Computed values

According to r2SCAN+rVV10, monoclinic SnLi [#10] has a volume of 20.3 Å³/atom. Measurements on it find a volume of 20.53 Å³/atom (diffraction).
At the r²SCAN level, Ti3Tc2H2 [I4/mmm] shows a volume of 11.5 Å³/atom.